Simulation summary

When InS (indium(II) sulfide) (Fm-3m) is calculated with PET-OMat-S (machine-learned potential), the bulk modulus is 53 GPa.
We ran MACE-MPA-0 (machine-learned potential) on Co2NiCu (Cm) and found that its bulk modulus is 188 GPa.
When Hf2ZrMoN4 (P-6m2) (P-6m2 order with 14% unlike pairs) is calculated with PET-OMAD-S (machine-learned potential), the bulk modulus is 256 GPa.
When NbTaTi2Si4 (Pmmm) is calculated with PET-OMAD-S (machine-learned potential), the bulk modulus is 150 GPa.
When omega-phase zirconium is calculated with PW91, the bulk modulus is 99 GPa. As measured, it has a bulk modulus of 104 GPa (ultrasonic interferometry at 6.9-10.9 GPa).
When CdSnO3 (C2/m) is calculated with MACE-MPA-0+D3(BJ) (machine-learned potential), the bulk modulus is 91 GPa. Experimentally, CdSnO3 (phase not stated) has a bulk modulus of 185 GPa.
We ran MACE-MPA-0+D3(BJ) (machine-learned potential) on InAlSb2 (P-4m2) and found that its bulk modulus is 52 GPa.
We ran PET-OMAD-S (machine-learned potential) on BeCd3Zn3Se7 (R3m) and found that its bulk modulus is 57 GPa.
When AuCu3-type ThSn3 (Pm-3m) is calculated with DFT-PBEsol, the bulk modulus is 79 GPa.
When rock-salt zirconium mononitride is calculated with rSCAN, the bulk modulus is 266 GPa. When it is measured, the bulk modulus is 216 GPa (single crystal, from measured single-crystal elastic constants).
We ran PET-MAD-S 1.6 (machine-learned potential) on Mg3GaN (Pm-3m) and found that its bulk modulus is 73 GPa.
We ran DFT (LDA) on α-germanium monoselenide and found that its bulk modulus is 40 GPa. In experiments on it, the bulk modulus is 37.9 GPa.
We ran CHGNet 0.3.0 (machine-learned potential) on NiZnO2 (P1) (remark: doubtful: it relaxed to a cell whose proportions differ from the given one's by over 8%) and found that its bulk modulus is 103 GPa.
When Ga4P2AsSb (Pmm2) is calculated with GFN1-xTB (tight binding), the bulk modulus is 63 GPa.
We ran SevenNet-l3i5 (machine-learned potential) on NiAuSn8 (C222) and found that its bulk modulus is 46 GPa.
We ran DFT-r2SCAN on NiNbMo2 (Fm-3m) (in the unit cell of TiNbMo2) and found that its bulk modulus is 156 GPa.
We ran MACE-MPA-0 (machine-learned potential) on Sc2O2Se (I4/mmm) and found that its bulk modulus is 85 GPa.
When MgBeSe4 (P21/c) is calculated with PET-OMAD-S (machine-learned potential), the bulk modulus is 65 GPa.
We ran DFT (LDA) on TiS2 (P-3m1) and found that its bulk modulus is 50 GPa. Experiment gives it a bulk modulus of 45.9 GPa.
When ThCu4Al8 (I4/mmm) is calculated with PET-OMat-S (machine-learned potential), the bulk modulus is 101 GPa.
We ran rev-vdW-DF2 on WMoSe2Te2 (P-6m2) and found that its bulk modulus is 46 GPa.
When InGa5P6 (R3) is calculated with SevenNet-0 (machine-learned potential), the bulk modulus is 72 GPa.
When Ru2Ni2SiGe (P3m1) is calculated with PET-OMat-S (machine-learned potential), the bulk modulus is 215 GPa.
We ran DFT-PBEsol on Li2FeO2 (Immm) and found that its bulk modulus is 100 GPa.
We ran DFT-PBEsol on Ti (titanium) (Fm-3m) and found that its bulk modulus is 114 GPa. In the lab, Ti (α (hcp), P63/mmc) shows a bulk modulus of 105.1 GPa.
When CsRbMnH6 (F-43m) is calculated with PET-OMat-S+D3(BJ) (machine-learned potential), the bulk modulus is 14 GPa.
We ran PBE+D3(BJ) on tetragonal germanium(IV) sulfide (I-42d) and found that its bulk modulus is 25 GPa. As measured, GeS2 (amorphous) has a bulk modulus of 13.5 GPa.
We ran SevenNet-l3i5 (machine-learned potential) on LiGaVS4 (Imma) and found that its bulk modulus is 58 GPa.
We ran SevenNet-l3i5 (machine-learned potential) on TiHfCO (R3m) and found that its bulk modulus is 181 GPa.
When Mo (molybdenum) (Im-3m) is calculated with DFT-PBE, the bulk modulus is 260 GPa. Experiment gives it a bulk modulus of 261 GPa (293 K).
When TaC (tantalum monocarbide) (P63mc) is calculated with DFT-PBE, the bulk modulus is 223 GPa. In the lab, TaC (rock salt, Fm-3m) shows a bulk modulus of 283 GPa (single crystal, from measured single-crystal elastic constants).
When InGa2B2As5 (I-4m2) is calculated with PET-MAD-S 1.6 (machine-learned potential), the bulk modulus is 82 GPa.